Task: estimate the vdW-DF-cx result for In$_{2}$Ru [I4/mcm, #140] (keeping the RuSn$_{2}$ lattice).
Answer: density of states within about 0.4 eV of the Fermi level 0.724 states/eV per atom

Task: estimate the MACE-MPA-0 (machine-learned potential) result for TiRuFeGe [F-43m].
Answer: longitudinal speed of sound in a polycrystal 6.845 km/s, transverse speed of sound in a polycrystal 3.564 km/s and elastic Debye temperature 503.5 K

Q: What does evGW0@r2SCAN give for Ba2La2O5 [P21/c] (-0.75% biaxial strain in the (001) plane)?
A: The calculated smallest direct gap is 5.883 eV.

Q: What does mBEEF give for ordered Sn$_{0.5}$Ge$_{0.5}$O$_{2}$ [Cmmm, #65] (ε$_{biax}$ = -1.2% in the (100) plane)?
A: The hole mass (harmonic mean over directions) is 1.382 m_e, the energy relative to the unstrained cell is 7.279 meV/atom and the mean in-plane stress, positive in tension is -6.673 GPa.

Q: What does HSE12s give for WMoS4 [P-6m2]?
A: The calculated band gap is 1.36 eV.
In experiments on WMoS4 (alloy, P63/mmc), the band gap is 1.4 eV (photoluminescence at ambient conditions).

Task: estimate the HSE06 result for CN$_{4}$Ta$_{3}$Zr$_{2}$ [P3m1, #156].
Answer: calculated band gap 0.00 eV

Q: What does r2SCAN+SOC give for AsAu$_{2}$Se [R-3m, #166]?
A: The calculated band gap is 0.00 eV.

Task: estimate the HSE06 result for O$_{8}$Ti$_{3}$V [Immm, #71] (under biaxial strain of +1.5% in the (100) plane, other dimensions fixed).
Answer: calculated band gap 2.30 eV

Q: What does r²SCAN give for O$_{6}$PtSnSr$_{2}$ [Fm-3m, #225]?
A: The median energy of the optical transitions is 6.753 eV.

Task: estimate the BLYP+D3(BJ) result for Al$_{3}$As$_{4}$Ga$_{4}$N$_{3}$ [Imm2, #44] (remark: doubtful: the gap is so narrow that the bands may be crossed or inverted).
Answer: calculated band gap 0.11 eV

Q: What does optB86b-vdW give for Ca$_{2}$Ir$_{4}$Si$_{3}$Ta [P-4m2, #115] (remark: doubtful: it includes the strain energy of another functional's geometry)?
A: The formation energy is -0.81 eV per atom.

Task: estimate the WC result for InLuN$_{4}$Sc$_{2}$ [P2/m, #10].
Answer: electron effective mass 0.24 electron masses

Q: What does PBEsol give for L12 HfIr$_{3}$ (pressure: 2 GPa)?
A: The bulk modulus is 321 GPa.
Experimentally, HfIr3 (Pm-3m) at ambient pressure has a bulk modulus of 297.9 GPa (sound velocity).

Q: What does GLLB-SC give for AsCaMgPSr [Cmc2$_{1}$, #36] (ε$_{biax}$ = +3.6% in the (100) plane)?
A: The hole mass (harmonic mean over directions) is 0.487 m_e.

Q: What does MACE-MPA-0 (machine-learned potential) give for CoLaNSn [P4/nmm, #129]?
A: The formation energy is -0.56 eV per atom.

Q: What does MACE-MPA-0 (machine-learned potential) give for Gd2CoAl4Si2 [I4/mmm] (remark: without LO-TO splitting)?
A: The highest zone-center phonon is 367 cm⁻¹.